| formula | symmetry | case | lab value | functional | remark | result |
|---|---|---|---|---|---|---|
| Ti<sub>2</sub>GeO<sub>6</sub> | No. 5 | - | - | LAK | doubtful | electron effective mass m* 2.00 m0 |
| Ge2SiN4 | I-42d | neutral Si-on-Ge antisite, 28-atom cell, from the pure elements | - | PET-OMat-S (machine-learned potential) | - | defect formation energy -2.30 eV |
| BN | P-6m2 | sheet, 4 layers | BN (cubic, F-43m): electron affinity -0.3 eV | LDA | doubtful | electron affinity 1.97 eV |
| B27 TiSi(010) slab | - | 3.6 Å film | - | PBEsol | - | γ<sub>surf</sub> 2.22 J/m^2 |
| WTaSSe<sub>3</sub> | No. 156 | neutral missing tantalum atom (v<sub>Ta</sub>), 24-atom cell, from the pure elements | - | optB88-vdW | doubtful: it includes the strain energy of another functional's geometry | defect formation energy 4.12 eV |
| Sr2MnO4 | I4/mmm | (001) surface, 6.3 Å film | - | PBE | not the ground state | largest atomic spin magnetic moment 2.636 Bohr magnetons |
| B<sub>2</sub>AlAsSb<sub>2</sub> | No. 156 | phosphorus on the arsenic site (P<sub>As</sub>), 1 in 4 | - | PBEsol | - | substitutional energy -0.57 eV |
| awaruite (FeNi<sub>3</sub>) | - | neutral hydrogen at an interstitial site (H<sub>i</sub>), 32-atom cell, Fe-rich | - | LDA | - | defect formation energy -0.23 eV |
| BiIn<sub>2</sub> | No. 194 | - | - | LDA | - | density of states within about 0.4 eV of the Fermi energy 0.455 states/eV per atom |
| AlScO<sub>3</sub>(11-20) slab | No. 161 | 10.1 Å film | - | rigid-ion Morse (force field) | - | γ<sub>surf</sub> 2.13 J/m^2 |
| NaCl-type CsF(110) slab | - | 6.3 Å film | bulk CsF (rock salt, Fm-3m): band gap 9.8 eV (mostly low-temperature values) | PBEsol | - | calculated bandgap energy 4.10 eV |
| SnHfS<sub>4</sub> | No. 10 | - | - | r2SCAN+D3(BJ) | - | highest Γ-point phonon frequency of the simulation cell 339.2 cm-1; energy of mixing ΔE<sub>mix</sub> (reference states: HfS<sub>2</sub> and SnS<sub>2</sub>, both in space group P-3m1) 59.96 meV per atom |
| Cd<sub>3</sub>Ca | - | (111) film, about 13 Å thick, with La for the outermost Ca | - | revPBE | doubtful | density of states within about 0.2 eV of the Fermi energy 0.691 states/eV per atom |
| NbS<sub>2</sub>(001) slab | No. 136 | 6.6 Å film | - | vdW-DF-C09 | doubtful: it includes the strain energy of another functional's geometry | γ<sub>surf</sub> 1.14 J/m^2 |
| ordered Mg<sub>0.25</sub>Zn<sub>0.75</sub>O | No. 156 | gallium on the zinc site (Ga<sub>Zn</sub>) (site 1 of 3), 1 in 12 | Mg0.25Zn0.75O (alloy, wurtzite, P63mc): band gap 3.8 eV (film, 300 K, optical absorption) | PBE | - | calculated maximum gap around the Fermi energy 1.025 eV; calculated HOMO-LUMO gap 0.000 eV |
| ordered Ti<sub>0.6</sub>Zr<sub>0.4</sub>N | No. 12 | - | - | PBE | - | formation energy from the elements -1.74 eV/atom |
| Mg<sub>3</sub>Ag | - | (0001) film, about 12 Å thick, with Cd for the outermost Ag | - | PBE | - | work function φ 3.51 eV |
| ordered BaZr<sub>0.5</sub>Ti<sub>0.5</sub>O<sub>3</sub> | No. 225 | neutral missing oxygen atom (v<sub>O</sub>) (site 2 of 3), 30-atom cell | - | LDA+U | doubtful | total magnetic moment per cell 0.116 Bohr magnetons; largest atomic spin magnetic moment 0.020 Bohr magnetons |
| SnZrSr<sub>2</sub>O<sub>6</sub> | No. 87 | - | - | HSE03 | - | calculated maximum gap around the Fermi energy 5.534 eV; calculated HOMO-LUMO gap 5.534 eV |
| cubic double perovskite WZnSr<sub>2</sub>O<sub>6</sub> | - | - | - | HSE06 | - | calculated bandgap energy 3.95 eV |
| ordered Zr<sub>0.5</sub>Ti<sub>0.5</sub>N(010) slab | No. 59 | 8.9 Å film | - | optB86b-vdW | - | density of states within about 0.2 eV of the Fermi energy 0.456 states/eV per atom |
| ordered Cd<sub>0.625</sub>Hg<sub>0.25</sub>Zn<sub>0.125</sub>Se | No. 8 | - | - | r2SCAN+D4 | doubtful: it includes the strain energy of another functional's geometry | formation energy from the elements -0.61 eV/atom |
| BPC<sub>2</sub> | - | (110) film, about 11 Å thick ({112} on the underlying tetragonal axes) | - | PBEsol+D3 | - | electron affinity 4.69 eV |
| ZrHf<sub>2</sub>C<sub>3</sub> | No. 164 | neutral missing zirconium atom (v<sub>Zr</sub>), 24-atom cell | - | r2SCAN+SOC | - | density of states within about 0.4 eV of the Fermi energy 0.281 states/eV per atom |
| LiO<sub>4</sub>Br | - | selenium on the bromine site (Se<sub>Br</sub>) in a sheet, 1 in 4 | - | HSE06 | - | electron affinity 8.40 eV |
| M'-TaLuO<sub>4</sub> | No. 13 | - | electronic permittivity 4.18 (M'-type fergusonite, P2/a, ceramic, 300 K, infrared reflectivity fit) | r2SCAN+D3(BJ) | - | average high-frequency dielectric constant 4.403; n<sub>∞</sub> (orientational average) 2.098 |
| 2H-CuInO2 | P63/mmc | - | - | HSE06 | - | calculated maximum gap around the Fermi energy 1.746 eV; calculated HOMO-LUMO gap 1.746 eV |
| VO<sub>2</sub>(R) | - | neutral missing vanadium atom (Va<sub>V</sub>), 24-atom cell | - | PBEsol | - | density of states within about 0.4 eV of the Fermi energy 0.329 states/eV per atom; spin polarization ratio near the Fermi energy 51.94 %; total magnetic moment per cell 2.92 Bohr magnetons; largest atomic spin magnetic moment 0.809 Bohr magnetons |
| hcp Al | P63/mmc | - | Al (Fm-3m): volume 16.60 Å³/atom (diffraction) | PBE | - | average volume per atom 16.6 Å3/atom |
| GaB<sub>2</sub>As<sub>3</sub> | No. 156 | silicon on the boron site (Si<sub>B</sub>) (site 1 of 2), 1 in 8 | - | MACE-MPA-0 (machine-learned potential) | - | substitutional energy -0.16 eV |
| In<sub>6</sub>As<sub>3</sub>SbP<sub>2</sub>(10-10) slab | No. 157 | 19.3 Å film | - | r2SCAN | - | VBM depth below vacuum 5.09 eV |
| Al2PAs | R3m | neutral H interstitial, 28-atom cell | - | PBE | doubtful: the moment doesn't fit the electron count, so bands are partly filled on this k-mesh | calculated maximum gap around the Fermi energy 1.099 eV; calculated HOMO-LUMO gap 0.000 eV |